DFT results

| compound | symmetry | system | method | remark | energy of formation [eV/atom] | lab value |
|---|---|---|---|---|---|---|
| Ir5NiPd2Si8 | Cm | - | DFT (r2SCAN) | - | -0.7 | - |
| Hf2SSe2Te | P3m1 | - | rev-vdW-DF2 | - | -1.3 | - |
| W3SiGe5 | Fmm2 | - | BLYP | doubtful: it includes the strain energy of another functional's geometry | 0.3 | - |
| Nb2TaGe6 | C222 | - | MACE-MPA-0 (machine-learned potential) | - | -0.3 | - |
| Hg2AsI | R3m | - | PET-MAD-S 1.6 (machine-learned potential) | - | -0.2 | - |
| Hf3ZrC4 | Pm-3m | - | DFT (PBEsol) | - | -1.0 | - |
| NbWS2Se2 | Cm | sheet, 1 layer | PET-OMat-S (machine-learned potential) | doubtful: it includes the strain energy of another functional's geometry | -0.8 | - |
| Fe2LaP2 | I4/mmm | - | PET-OMat-S (machine-learned potential) | - | -1.0 | - |
| Sn4Pd | Ccce | - | DFT (r2SCAN) | - | -0.2 | formation enthalpy -135 kJ/mol |
| NbTa2Hf2C5 | R-3m | - | DFT (PBEsol) | - | -0.8 | - |
| PbSn3Cs4I12 | Pm | - | revPBE | doubtful: it includes the strain energy of another functional's geometry | -1.0 | - |
| normal spinel SnMg2O4 | Fd-3m | - | DFT (r2SCAN) | doubtful: it includes the strain energy of another functional's geometry | -2.5 | - |